First-principles data

Task: estimate the PBE result for the (010) surface of beta-Ag2Te (P21/c) (4.5 Å film).
Answer: calculated band gap E<sub>g</sub> 0.39 eV
In experiments on bulk Ag2Te (P21/c), the band gap is 0.01 eV (absorption derived from THz-to-UV reflectivity).

Task: estimate the PBEsol result for a (111)-oriented slab of GdPt<sub>3</sub> (about 9 Å thick).
Answer: mean density of states in a window of roughly ±0.2 eV centred on E<sub>F</sub> 0.920 states/eV per atom, spin polarisation in the vicinity of the Fermi level -1.09 % and max. atomic spin moment m<sub>s</sub> 6.930 Bohr magnetons

Q: What does PBE give for a caesium oxide(11-20) slab (R-3m) (10.6 Å film)?
A: The surface energy γ is 0.16 J/m^2.

Task: estimate the MACE-MPA-0 (machine-learned potential) result for Ta<sub>5</sub>NbN<sub>6</sub> (P-62m).
Answer: ΔH<sub>f</sub> -1.03 eV atom⁻¹

Q: What does AM05 give for a neutral Sb-site vacancy (V<sub>Sb</sub>) in Cu<sub>4</sub>SbAs (P4mm) (24-atom cell, from the pure elements) (remark: doubtful: it includes the strain energy of another functional's geometry)?
A: The formation energy E<sub>f</sub> is 1.78 eV.

Q: What does PBE give for a neutral Y vacancy in rock-salt YBi (Fm-3m) (32-atom cell, Y-rich) (remark: doubtful)?
A: The formation energy E<sub>f</sub> is 3.57 eV.

Task: estimate the rSCAN result for a neutral Si vacancy (next to 3 Mo, 5 Si and 2 W) in WMoSi4 (P21/m) (24-atom cell).
Answer: mean density of states in a window of roughly ±0.4 eV centred on E<sub>F</sub> 0.368 states/eV per atom

Q: What does rVV10 give for a free-standing 2D crystal of orthorhombic germanium monosulfide (2 layers)?
A: The electron affinity (EA) is 3.55 eV.
Measurements on GeS (Pnma) find an electron affinity of 4.11 eV (photoemission ionisation energy minus band gap).

Task: estimate the PBEsol result for a neutral W vacancy (next to 1 Ge and 9 Si) in W2GeSi3 (Pm) (24-atom cell).
Answer: mean density of states in a window of roughly ±0.4 eV centred on E<sub>F</sub> 0.142 states/eV per atom

Q: What does PBE+D3 give for a GaAlS<sub>3</sub>(001) slab (C2/m) (20.3 Å film)?
A: The ionization potential is 6.51 eV.

Q: What does PBEsol give for Cu substituting for Co in FeCoPtNi (Pmmm) (25% Cu)?
A: The mean density of states in a window of roughly ±0.4 eV centred on E<sub>F</sub> is 0.815 states/eV per atom, the spin polarisation in the vicinity of the Fermi level is -41.84 %, the total magnetization of the cell is 20.68 Bohr magnetons and the max. atomic spin moment m<sub>s</sub> is 2.882 Bohr magnetons.

Task: estimate the LDA result for an InAl<sub>2</sub>P<sub>3</sub>(11-20) slab (P3m1) (6.0 Å film).
Answer: ionization potential 5.66 eV